SiSSe (Cmmm, orthorhombic), substitutional I impurity at the Se site, 1-in-16 replacement by HSE06+D3(BJ) → calculated widest gap near the Fermi level 2.729 eV, calculated gap between filled and empty levels 0.000 eV
Pb3SnO6 (R-3, rhombohedral) by r²SCAN+rVV10 → calculated widest gap near the Fermi level 1.200 eV, calculated gap between filled and empty levels 1.200 eV
Sc2TiO5 (Cmc2_1, orthorhombic), substitutional Hf impurity at the Sc site (site 1 of 2), 1-in-12 replacement by DFT-HSE06 → calculated widest gap near the Fermi level 3.734 eV, calculated gap between filled and empty levels 1.210 eV, net spin moment of the cell 1 μB, largest spin moment on one atom 0.688 μB
InSn2Br5 (Fmmm, orthorhombic) by DFT-HSE06 → calculated widest gap near the Fermi level 3.003 eV, calculated gap between filled and empty levels 3.003 eV
monoclinic lanthanum niobate, substitutional Re impurity at the Nb site, 1-in-4 replacement by DFT-HSE06 → calculated widest gap near the Fermi level 2.280 eV, calculated gap between filled and empty levels 2.280 eV, net spin moment of the cell 2 μB [experimental value: undoped LaNbO4 (monoclinic fergusonite, C2/c): band gap = 4.35 eV (powder, UV-vis diffuse reflectance)]
MgCdZn4O6 (P3, trigonal), neutral antisite Cd on the Zn sublattice (site 2 of 2), calculated in a cell of 36 atoms by evGW0@r²SCAN → calculated widest gap near the Fermi level 2.115 eV, calculated gap between filled and empty levels 2.115 eV
InAl5As5Sb (Pm) by PBEsol+D3(BJ) → calculated widest gap near the Fermi level 0.782 eV, calculated gap between filled and empty levels 0.782 eV
Rh2O3(II)-type alumina, substitutional Mo impurity at the Al site, 6.25% Mo substitution by DD-r²SCANH → calculated widest gap near the Fermi level 5.970 eV, calculated gap between filled and empty levels 5.970 eV, net spin moment of the cell 3 μB [experimental value: undoped Al2O3 (α, R-3c): band gap = 8.7 eV (single crystal)]